compound & symmetry & system & experimental value & functional & atomic volume [A^3/atom] \\
\hline
RbSnInBr$_2$Cl$_4$ & C2 & - & - & r²SCAN & 35.1 \\
chalcopyrite AgAlSe$_2$ & - & at 0.5 GPa & AgAlSe2 (I-42d) at ambient pressure: volume 23.83 Å³/atom (diffraction) & GGA-PBEsol & 23.9 \\
BiCuSeO & P4/nmm & - & - & r²SCAN & 17.3 \\
HfZr3Pd2 & P4mm & at 2 GPa & - & WC & 19.1 \\
Zr$_2$NiP & Amm2 & - & - & GGA-PBEsol & 16.3 \\
ScPt$_2$Zn & I4/mmm & - & - & vdW-DF3-opt1 & 15.4 \\
InAl$_4$As$_2$Sb$_3$ & Cm & +2% uniaxial strain along [010] & - & PET-OMAD-S+D3(BJ) (machine-learned potential) & 26.7 \\
ZrNbP$_2$ & R3m & - & - & HSE & 17.0 \\
Pd$_3$Ir$_3$GeSi$_2$ & P$\bar{6}$ & - & - & LAK & 15.0 \\
TeSe$_3$O$_8$ & Ama2 & - & - & PET-OMat-S+D3(BJ) (machine-learned potential) & 15.3 \\
TiNiCuZn & F$\bar{4}$3m & - & - & r²SCAN & 12.7 \\
rock-salt ZnO & Fm-3m & +1% uniaxial strain along [001] & unstrained ZnO (P63mc): volume 11.90 Å³/atom (293 K, diffraction) & GGA-PBEsol & 9.8 \\
half-Heusler VFeSb & - & +0.5% uniaxial strain along [001] & - & PET-OMat-S (machine-learned potential) & 16.2 \\
ThOsH$_6$ & R$\bar{3}$m & +2% biaxial strain in the (10-10) plane & - & r²SCAN & 8.9 \\
CoNiRu$_4$ & P4/mmm & - & - & r²SCAN & 12.5 \\
LiRhS$_2$ & P$\bar{3}$m1 & - & - & WC & 15.6 \\
Pb$_5$SnS$_2$Te$_4$ & Pm & - & - & GGA-PBEsol & 30.3 \\
ilmenite-type ZnSnO$_3$ & R$\bar{3}$ & - & - & optB88-vdW & 12.0 \\
BaCuO$_2$ & Cmcm & - & - & MACE-MPA-0 (machine-learned potential) & 17.0 \\
Ta3V2 & Fmmm & - & - & LDA & 15.4 \\
perovskite LaLuO$_3$ & - & +2% biaxial strain in the (001) plane & - & GGA-PBEsol & 14.7 \\
SrLa2SnO6 & R-3 & - & - & r²SCAN & 15.6 \\
Pt$_2$CdZn & P4/mmm & - & volume 15.22 Å³/atom (diffraction) & r2SCAN+D3(BJ)-ATM+SOC & 15.4 \\
SrGa$_4$S$_7$ & C2/c & - & - & HSE & 24.8 \\
2H-SiC & P63mc & - & volume 10.34 Å³/atom (diffraction) & Tersoff (force field) & 10.4 \\
YAuGe & P63mc & - & volume 20.52 Å³/atom (diffraction) & LDA & 19.8 \\
BaThF6 & Fm-3m & - & - & GGA-PBEsol & 27.6 \\
Al$_2$BAs$_3$ & I$\bar{4}$m2 & - & - & PET-OMAD-S+D3(BJ) (machine-learned potential) & 19.1 \\
GaAlSb$_2$ & R3m & +1.2% biaxial strain in the (0001) plane & - & WC & 29.3 \\
MgRh$_5$ & P$\bar{6}$2m & +2% biaxial strain in the (0001) plane & - & r2SCAN+D3(BJ) & 14.2 \\
Se$_4$O$_9$ & R$\bar{3}$ & -3% biaxial strain in the (0001) plane & - & r2SCAN+D3(BJ)-ATM & 12.1 \\
Cu2ZnSnSe4 & P-42m & - & Cu2ZnSnSe4 (I-42m): volume 22.93 Å³/atom (diffraction) & rev-vdW-DF2 & 23.5 \\